DFT results

Q: What does rVV10 give for C6H4F4I2N2 (P-1) (remark: doubtful)?
A: The harmonic mean of the directional hole effective masses is 1.417 mₑ.

Q: What does DFT (r2SCAN) give for TaNaF₆ (P4₂/mcm, tetragonal)?
A: The shear modulus (VRH average) is 6.02 GPa, the polycrystalline Young's modulus (Hill) is 16.97 GPa, the c11 is 56.00 GPa, the c12 is 23.58 GPa and the c13 is 19.69 GPa.

Task: estimate the DFT (PBEsol) result for MnNi3Co (I4mm).
Answer: volume per atom 11.0 Å^3/atom

Task: estimate the Stillinger-Weber (force field) result for Cd₄S₃Se (Pmc2₁, orthorhombic).
Answer: total-energy difference E − E(ordered Pmn21) 0.542 meV/atom

Task: estimate the DFT (r2SCAN) result for TaAl₂C₂ (Immm, orthorhombic) (at 1.5 GPa).
Answer: density of states N(E) averaged over approximately E_F ± 0.2 eV 0.345 states/eV per atom

Q: What does DFT (r2SCAN) give for Ti3Ru2Ga3 (P-62m)?
A: The ΔE_f is -0.53 eV atom⁻¹.

Q: What does DFT-LDA give for Ba2CdO3 (I4/mmm)?
A: The electron effective mass is 0.35 mₑ.

Q: What does BEEF-vdW give for PdEr₂BaO₅ (Immm, orthorhombic) (remark: doubtful: the cell isn't fully relaxed)?
A: The magnetic moment per atom is 0.74 μB per atom.

Task: estimate the DFT-LDA result for InPd₂Ce (Fm-3m, cubic).
Answer: density of states N(E) averaged over approximately E_F ± 0.2 eV 1.699 states/eV per atom, Fermi-surface average of v_F 2.191 10⁵ m/s, near-E_F spin polarization 31.94 % and maximum local spin moment 0.330 μ_B
Experiment gives InPd2Ce (P63/mmc) an ordered moment of 0.11 μB (for Ce, In NMR and NQR in the antiferromagnetic state).

Task: estimate the DFT (PBEsol) result for FeCo₂Si (P4/mmm, tetragonal).
Answer: theoretical density 7.939 g/cm^3 and average nearest-neighbor distance 2.364 Å

Q: What does r2SCAN+D3(BJ)-ATM give for C3H7NO2 (P-1) (at 2 GPa)?
A: The electron effective mass is 2.90 mₑ.

Q: What does PET-MAD-S 1.6 (machine-learned potential) give for Ag₂Lu (P6/mmm, hexagonal)?
A: The c44 is 17.78 GPa, the VRH Poisson's ratio is 0.369, the longitudinal wave velocity of the polycrystalline aggregate is 3.207 km s⁻¹, the S-wave velocity of the polycrystalline material is 1.462 km s⁻¹ and the Debye temperature from elastic constants is 178.9 K.

Q: What does DFT (PBEsol) give for Au₂Cs₄AsP (Amm2, orthorhombic) (-2.4% uniaxial strain along [100])?
A: The harmonic mean of the directional hole effective masses is 0.790 mₑ, the elastic strain energy is 0.927 meV/atom and the stress along the uniaxial loading direction (positive for tension) is -0.359 GPa.

Task: estimate the DFT (PBEsol) result for Cr₃MoNbC₂ (Cm, monoclinic) (+2% uniaxial strain along [001], other dimensions held) (remark: doubtful: the average over energy may be far from the value at the Fermi level itself, and can even change the other way).
Answer: density of states N(E) averaged over approximately E_F ± 0.2 eV 0.682 states/eV per atom

Q: What does DFT (PBEsol) give for Sn₂Mn (I4/mcm, tetragonal) (spins parallel)?
A: The a-axis lattice constant is 6.496 Å, the c lattice constant is 5.320 Å, the theoretical density is 8.650 g/cm^3 and the average nearest-neighbor distance is 2.732 Å.
In the lab, Sn2Mn (tI12, I4/mcm) shows a = 6.66 Å.

Task: estimate the hybrid DFT (HSE06) result for NiGaInScO₆ (R3, rhombohedral).
Answer: magnetic moment per atom 0.10 μB per atom

Task: estimate the DFT (PBEsol) result for Co₅Zr (F-43m, cubic) (-2.4% uniaxial strain along [111]).
Answer: elastic strain energy 5.481 meV/atom and stress along the uniaxial loading direction (positive for tension) -6.050 GPa

Task: estimate the EAM (force field) result for C15 Fe₂Zr (-0.5% biaxial strain in the (001) plane).
Answer: volume per atom 13.6 Å^3/atom
Experiment gives unstrained Fe2Zr (Fd-3m) a volume of 14.83 Å³/atom (diffraction).

Q: What does MACE-MPA-0+D3(BJ) (machine-learned potential) give for MgCu2F12 (P-4m2) (remark: doubtful: it relaxed to a cell whose proportions differ from the given one's by over 8%)?
A: The volume per atom is 14.6 Å^3/atom.

Task: estimate the DFT (r2SCAN) result for NbB₂ (P6₃/mmc, hexagonal) (on the lattice of WB2).
Answer: density of states N(E) averaged over approximately E_F ± 0.4 eV 0.116 states/eV per atom, c13 243.7 GPa, c33 788.2 GPa and c44 297.2 GPa

Q: What does HSEsol give for In₂Al₂BaO₇ (P6₃/m, hexagonal) (at 4.5 GPa)?
A: The volume per atom is 13.2 Å^3/atom.

Q: What does hybrid DFT (HSE06) give for ZnHg₃STe₃ (R3m, rhombohedral) (remark: doubtful: it includes the strain energy of another functional's geometry)?
A: The ΔE_f is -0.31 eV atom⁻¹.

Task: estimate the rVV10 result for C14Cl8S2 (P21/c) (remark: without LO-TO splitting).
Answer: highest phonon wavenumber at q = 0 (without LO–TO splitting) 1528 cm-1

Q: What does GW (G₀W₀@HSE06) give for MgZn2O3 (P3m1)?
A: The calculated E_g (direct) is 3.718 eV.
Measurements on MgZn2O3 (alloy, P63mc) find a band gap of 3.99 eV (film, optical transmission).